optB86b-vdW gives intermetallic TaIr (I41/amd) a density of states within about 0.4 eV of the Fermi energy of 0.604 states/eV per atom.
DFT (PBEsol) gives a neutral P-on-Al antisite (PAl) (site 4 of 4) in Al4N3P (P3m1) (32-atom supercell, referenced to the pure elements) a formation energy of 0.32 eV.
r²SCAN+D3(BJ) predicts that 4H-niobium diselenide has a lattice constant a of 3.462 angstrom and a cell length c of 25.30 angstrom. In experiments on it, a = 3.44, c = 25.24 Å (4-layer polytype, refined powder X-ray diffraction).
DFT (LDA) predicts that TiCoSi4 (R-3m) has a density of states within about 0.2 eV of the Fermi energy of 0.319 states/eV per atom.
hybrid DFT (HSE06) predicts that a (110) film of CaPdBi (about 7 Å thick, with Y for the outermost Ca) has a calculated electronic band gap of 0.00 eV.
hybrid DFT (HSE06) predicts that a (11-20)-oriented film of GdPtP (gadolinium platinum phosphide) (≈10 Å thick, Gd → La substitution at the outermost Gd sites) has a density of states within about 0.2 eV of the Fermi energy of 0.202 states/eV per atom, a spin polarisation near the Fermi level of 16.78 % and a largest single-site spin moment (m_max) of 7.115 μB.
HSEsol predicts that a (010)-oriented film of GaAl2N3 (gallium aluminum nitride) (approx. thickness: 14 Å, orientation: {110} (parent cubic basis), substitution: Sc for outermost Al) has an E_vac − E_CBM of 1.68 eV.
DFT (PBEsol) gives Ca3Pd2Au (Cmmm) a lowest q = 0 optical phonon frequency ν_opt (minus sign if imaginary) of 25.67 cm⁻¹.
rMS-RPBEl gives a neutral Fe vacancy (VFe) (site 1 of 4) in intermetallic Ti3Fe8Al (P3m1) (supercell size: 36 atoms) (remark: doubtful) a density of states within about 0.4 eV of the Fermi energy of 0.723 states/eV per atom, a spin polarisation near the Fermi level of -13.15 %, a net spin magnetic moment per cell of 36.38 μB and a largest single-site spin moment (m_max) of 2.465 μB.
hybrid DFT (HSE06) predicts that the (10-10) surface plane of Sc2ZrN3 (scandium zirconium nitride) (P-3m1) (5.5 Å slab) has a density of states within about 0.2 eV of the Fermi energy of 0.199 states/eV per atom.
DFT (PBEsol) predicts that a neutral Si vacancy (Vac_{Si}) in V2MoSi (vanadium molybdenum silicide) (P42/mmc) (supercell size: 32 atoms) (remark: doubtful: the average over energy may be far from the value at the Fermi level itself, and can even change the other way) has a density of states within about 0.4 eV of the Fermi energy of 0.956 states/eV per atom.
DFT (r2SCAN) gives Zr incorporated on the Hf sublattice (ZrHf) in intermetallic HfPd3 (Pm-3m) (1 of 8 replaced) (remark: doubtful: the average over energy may be far from the value at the Fermi level itself, and can even change the other way) a density of states within about 0.4 eV of the Fermi energy of 0.544 states/eV per atom.